| Compound | Symmetry | Case | measured | Theory | Result |
|---|---|---|---|---|---|
| cadmium titanium oxide Cd2TiO4 | Fd-3m | (1 1 0) slab | - | DFT-r2SCAN | surface energy 1.17 J/m² |
| magnesium zinc oxide MgZnO2 | R-3m | - | MgZnO2 (alloy, P63mc): band gap = 4.5 eV (film) | DFT-HSE06 | computed least direct gap 4.83 eV; density 5.31 g/cm³; energy above competing phases 64 meV/atom |
| ZrTe5 | Cmcm | no spin | - | r2SCAN+D4 | formation energy -0.58 eV per atom |
| Nb8Ni2PdSb4 | I-42m | - | - | DFT-PBEsol | shear modulus 70 GPa; Young's modulus 185 GPa |
| AcTe2S | Cmcm | (0 1 0) slab | - | DFT-r2SCAN | work function 5.01 eV |
| KGd(CO3)2 | C2/c | - | - | r2SCAN+rVV10 | density 4.02 g/cm³; energy above competing phases -44 meV/atom; cohesive energy 6.11 eV/atom |
| Na-Li-Ba compound Na6LiBa2 | P-3m1 | - | - | r2SCAN+rVV10 | shear modulus 4 GPa; Young's modulus 10 GPa |
| terbium cobalt silicide TbCoSi | P4/nmm | - | - | DFT-r2SCAN | bulk modulus 94 GPa |
| silver zinc fluoride AgZnF3 | Pm-3m | - | - | r2SCAN+rVV10 | formation energy -2.01 eV per atom |
| Bi2TeS5 | Pmmn | (1 0 1) slab | - | r2SCAN+rVV10 | ionization potential 6.27 eV |
| In16As15N | I-43m | - | - | r2SCAN+rVV10 | formation energy -0.32 eV per atom |
| Lu2Ge2O7 | C2/m | interstitial B | - | DFT-r2SCAN | volume that one added B atom takes up -7.6 Å³; change of the cell's net moment with one B atom added 1 μB |